Simulation summary

Task: estimate the vdW-DF-C09 result for a neutral Ni vacancy (next to 8 Co, 2 Cu and 2 Ni) in Co6Ni3Cu (Amm2) (30-atom cell).
Answer: density of states within about 0.4 eV of the Fermi energy 1.102 states/eV per atom, spin polarization around the Fermi energy -67.53 %, net spin magnetisation per cell 34.79 μ_B and largest local magnetic moment (spin contribution) 1.660 μ_B

Task: estimate the SCAN+rVV10 result for AcAt₃ (0001) (P6₃/m) (12.3 Å film) (remark: doubtful: it includes the strain energy of another functional's geometry).
Answer: surface energy per unit area 0.3 J m⁻²

Q: What does HSEsol give for TiNb₂WAl₁₂ (Cmm2)?
A: The density of states within about 0.4 eV of the Fermi energy is 0.140 states/eV per atom.

Task: estimate the HSE result for the Ir_Hf defect in tetragonal perovskite strontium hafnium oxide (1 in 8).
Answer: a 5.711 Å, unit cell dimension c 8.264 Å, doped-site bond distance d_avg, averaged over the 6 nearest neighbours 2.016 Å and volume change per atom -1.492 %

Q: What does HSE give for the Cu_W defect in ReO3-type tungstic oxide (1 in 8) (remark: doubtful: the moment doesn't fit the electron count, so bands are partly filled on this k-mesh)?
A: The calculated occupied-unoccupied gap is 0.000 eV, the net spin magnetisation per cell is 0.750 μ_B and the largest local magnetic moment (spin contribution) is 0.075 μ_B.

Q: What does r2SCANh give for a neutral S vacancy (site 6 of 6) in Ag9BS6 (P1) (32-atom cell)?
A: The calculated largest eigenvalue gap in the neighborhood of the Fermi level is 1.483 eV and the calculated occupied-unoccupied gap is 1.483 eV.

Q: What does HSE give for the F_Cl defect (site 1 of 2) in Ag₂PbSnCl₆ (R3) (1 in 24) (remark: doubtful: it includes the strain energy of another functional's geometry)?
A: The energy of substitution is -1.5 eV.

Task: estimate the PBEsol+DMFT result for the Cu_V defect in trirutile Ta₂VO₆ (1 in 4) (remark: not the ground state).
Answer: maximum PM-phase persistent d-shell moment 2.901 μ_B and largest instantaneous d-shell magnetic moment 3.007 μ_B

Q: What does rev-vdW-DF2 give for the neutral V_Be defect (10-fold site) in Be₁₇Ta₂ (R-3m) (38-atom cell)?
A: The density of states within about 0.4 eV of the Fermi energy is 0.194 states/eV per atom.

Q: What does GGA-PBEsol give for Co2NiAl5 (I4mm)?
A: The density of states within about 0.2 eV of the Fermi energy is 0.549 states/eV per atom, the Hill shear modulus is 49.37 GPa, the polycrystalline Young's modulus (Hill) is 133.1 GPa, the C11 is 266.1 GPa, the C12 is 59.20 GPa and the C13 is 142.0 GPa.

Q: What does MACE-MPA-0 (machine-learned potential) give for Ba2In2O5 (C2/m)?
A: The V/N is 18 Å³/atom.
When Ba2In2O5 (Ima2) is measured, the volume is 16.97 Å³/atom (diffraction).

Task: estimate the M08-SO result for Li2AlBSe4 (C2).
Answer: calculated energy gap 5.0 eV